First-principles data

At the rev-vdW-DF2 level, the (110) surface of cubic PdAu (Pm3̄m, #221) (6.8 Å slab) shows a workfunction of 5.61 eV.
At the r2SCAN level, N substituting for O (NO) in rhombohedral ordered Mg₀.₅Zn₀.₅O (R3̄m, #166) (in-plane biaxial strain of +2.4%, (0001) orientation (pseudocubic {111}), 1-in-14 substitution) shows a cell spin magnetic moment of 1 μB and a maximum spin magnetic moment on a single atom of 0.456 μB.
At the SevenNet-l3i5 (machine-learned potential) level, monoclinic ordered Hf₀.₅Ti₀.₅H (Pm, #6) shows a polycrystalline shear modulus in the Voigt-Reuss-Hill approximation of 21.50 GPa, a Hill-averaged Young's modulus of 61.25 GPa and an ω_max(Γ) of the simulation cell of 1845 cm^-1.
At the r2SCAN+rVV10 level, P substituting for S (PS) (site 2 of 4) in trigonal ordered In₀.₂₅Ga₀.₇₅S (P3m1, #156) (1 in every 16 substituted) shows a cell spin magnetic moment of 0.976 μB and a maximum spin magnetic moment on a single atom of 0.181 μB.
According to PET-OMat-S (machine-learned potential), the (100) surface of Mg4PdZn (C2/m) (20.1 Å film) has a surface energy per unit area of 0.66 J m-2.
At the PBE level, a (100)-oriented film of ordered Ga₀.₅Al₀.₅N (~10 Å thick ({11-20} of the parent hexagonal lattice), outermost Al replaced by Sc) shows an average distance from each atom to its closest neighbor of 1.911 Å, a thickness t measured between outermost atomic centres of 8.321 Å and a first-neighbor distance from a substitutional site to the film's host atoms of 2.030 Å.
According to PBE, cubic ordered Sr₀.₅Ca₀.₅SnO₃ (Fm3̄m, #225) (remark: doubtful: the cell and its end members may not have kept one structure) has a SrSnO₃–CaSnO₃ mixing energy (Pm3̄m endmembers as reference) of 1.327 meV atom⁻¹.
According to PBEsol, monoclinic K₂Sb₄S₇ (C2/c, #15) has a computed maximum gap around the Fermi energy of 1.115 eV and a computed energy of the lowest unoccupied state relative to the highest occupied state of 1.115 eV.
At the HSE06@PBE level, the (0001) surface of A-type Y2O3 (P-3m1) (11.8 Å film) shows a computed band gap of 5.74 eV. When bulk Y2O3 (bixbyite, Ia-3) is measured, the band gap is 5.5 eV.
According to LAK, Ni substituting for Co (NiCo) in mattagamite (CoTe₂) (with 25% nickel) has a mean density of states in a window of roughly ±0.4 eV centred on EF of 0.317 states/eV per atom, a spin polarisation of the electronic states near the Fermi level of 79.03 %, a cell spin magnetic moment of 5.002 μB and a maximum spin magnetic moment on a single atom of 1.495 μB.
At the r2SCAN level, the (112̄0) surface of rhombohedral GaBSb₂ (R3m, #160) (6.0 Å slab) shows a surface energy per unit area of 0.50 J m-2.
At the MS2 level, MnP-type PdGe shows a mean density of states in a window of roughly ±0.4 eV centred on EF of 0.268 states/eV per atom.